First-principles data

| Compound | Space group | System | Method | Remark | Result | experiment |
|---|---|---|---|---|---|---|
| SnNiAuIn | P3m1, No. 156 | - | MACE-MPA-0 (machine-learned potential) | - | lowest optical phonon frequency at Γ (imaginary shown as negative) 82.59 1/cm | - |
| PtOSe | P3m1 | on the lattice of PtOTe | rVV10 | - | average distance from each atom to its closest neighbor 2.379 Å; mean distance between the selenium site and the 6 closest atoms 2.758 Å | - |
| AlGa2NP2 | P3m1, No. 156 | - | MACE-MPA-0 (machine-learned potential) | - | incompressibility 89 GPa | - |
| ordered In0.5Al0.5N | P3m1, No. 156 | under an applied pressure of 5 GPa | GGA-PBEsol | doubtful | ε∞ (isotropic average) 6.220; zero-frequency electronic refractive index (directional average) 2.494 | - |
| AlCu2Ni | P2/m, No. 10 | (001)-plane biaxial strain: +0.5% | GGA-PBE | - | N(E) within ~0.2 eV of EF 0.458 states/eV per atom; average band velocity magnitude at EF 5.247 10⁵ m/s; energy difference ΔE with respect to the unstrained lattice 0.251 meV atom⁻¹ | - |
| Sn2Zr4CN | P-3m1, No. 164 | - | PET-OMat-S (machine-learned potential) | - | formation energy from the elements -1.01 eV atom⁻¹ | - |
| cotunnite-type barium hydride | - | uniaxial [100] strain of -1.2% | GGA-PBEsol | - | lowest optical phonon frequency at Γ (imaginary shown as negative) 62.30 1/cm; ε∞ (isotropic average) 4.635; zero-frequency electronic refractive index (directional average) 2.153 | - |
| AlFe2Mo | I4/mmm, No. 139 | - | GGA-PBE | - | N(E) within ~0.4 eV of EF 0.669 states/eV per atom; largest atomic spin magnetic moment 1.275 μB | - |
| ordered Ba0.5Sr0.5O | R-3m, No. 166 | - | WC | - | electron effective mass 0.53 m_0 | - |
| Ga4InAlP4As2 | Cm, No. 8 | (100)-plane biaxial strain: -2% | MACE-MPA-0 (machine-learned potential) | - | energy difference ΔE with respect to the unstrained lattice 9.313 meV atom⁻¹; mean in-plane normal stress in the tension-positive convention -3.403 GPa | - |
| ordered Ta0.75Nb0.25N | C2, No. 5 | - | r²SCAN | doubtful | electron effective mass 0.51 m_0 | - |
| HfTi2VO8 | P2 | -0.8% biaxial strain in the (010) plane | WC | - | calculated electronic band gap 0.00 eV | - |
| ordered Ga0.5Al0.5Bi | P-4m2, No. 115 | at the lattice parameters of GaAlSb2 | PBE+D3 | - | lowest optical phonon frequency at Γ (imaginary shown as negative) -61.44 1/cm | - |
| tellurium | C2/m, No. 12 | - | GGA-PBE | doubtful: it relaxed to a cell whose proportions differ from the given one's by over 8% | atomic volume 32.9 Å³ per atom | Te (P3121): volume = 33.99 Å³/atom (diffraction) |
| Ti4CoNi3Si4 | Pm | -2% biaxial strain in the (001) plane | GGA-PBE | - | maximum distance from Si to its first-shell neighbors 2.608 Å; lattice strain perpendicular to the (001) planes 1.564 % | - |
| ReSSe | - | sheet | GGA-PBEsol | - | N(E) within ~0.2 eV of EF 0.532 states/eV per atom; mean 2D Young's modulus 134.2 N/m | - |
| Pt2GdSi | Pnma, No. 62 | - | PBE+U | - | largest atomic spin magnetic moment 6.910 μB | - |
| AlBNAs | Pmm2 | - | PET-OMat-S (machine-learned potential) | - | formation energy from the elements -0.21 eV atom⁻¹ | - |
| V2LaSr3O9 | P6_3/mmc, No. 194 | - | PBE+U | - | atomic volume 14.8 Å³ per atom | - |
| Mg3SSe2 | Imm2, No. 44 | - | GGA-PBEsol | without LO-TO splitting | highest-frequency Γ mode without LO–TO splitting 330 1/cm | - |
| lutetium scandate | R3m, No. 160 | uniaxial [0001] strain of -1.5% | PET-OMat-S (machine-learned potential) | - | energy difference ΔE with respect to the unstrained lattice 1.457 meV atom⁻¹; σ (uniaxial, tension positive) -2.336 GPa | - |
| ordered Ta0.5Nb0.5N | Cm, No. 8 | - | r2SCAN+rVV10 | doubtful | N(E) within ~0.2 eV of EF 0.044 states/eV per atom | - |
| ordered W0.25Mo0.75S2 | - | nanosheet, uniaxial Δa/a0 = +4.5% at fixed transverse dimensions, with a the shortest lattice vector | GFN1-xTB (tight binding) | - | hole effective mass (harmonic mean over directions) 1.010 m_0; energy difference ΔE with respect to the unstrained lattice 16.19 meV atom⁻¹; 2D uniaxial stress σ (positive in tension) 3.561 N/m | - |
| Pb3C2Ge | I-4m2, No. 119 | - | PET-OMAD-S (machine-learned potential) | without LO-TO splitting | highest-frequency Γ mode without LO–TO splitting 469 1/cm | - |
| sodium lanthanum titanate | Amm2, No. 38 | - | GGA-PBE | - | atomic volume 12.0 Å³ per atom | - |
| M'-type lutetium tantalate | - | - | LAK | - | calculated smallest valence-to-conduction band gap at the same k-point 5.115 eV | - |
| MoW2NbSi8 | P2/m, No. 10 | - | PET-MAD-S 1.6 (machine-learned potential) | - | arithmetic mean of the Voigt and Reuss shear moduli 164.2 GPa; modulus of elasticity (Hill average) 380.9 GPa; Poisson's ratio (Voigt–Reuss–Hill average) 0.160; polycrystalline longitudinal sound velocity 7.140 km/s; S-wave velocity of the polycrystalline material 4.542 km/s; Debye temperature derived from elastic moduli 623.1 K | - |
| Sr2FeVO6 | P4/mmm | at 4 GPa | GGA-PBEsol | - | relative volume change -2.153 % | - |
| ordered Sn0.125Si0.875 | Amm2, No. 38 | - | GGA-PBEsol | without LO-TO splitting | highest-frequency Γ mode without LO–TO splitting 487 1/cm | - |
| ordered Sn0.5Si0.5O2 | P2_1, No. 4 | under an applied pressure of 3 GPa | SevenNet-0 (machine-learned potential) | - | atomic volume 13.8 Å³ per atom | - |
| PaIr3 | Pm-3m | - | PET-MAD-S 1.6 (machine-learned potential) | without LO-TO splitting | highest-frequency Γ mode without LO–TO splitting 161 1/cm | - |
| ordered Si0.125Ge0.875 | Cm, No. 8 | under an applied pressure of 1 GPa | GGA-PBE | - | atomic volume 23.1 Å³ per atom | - |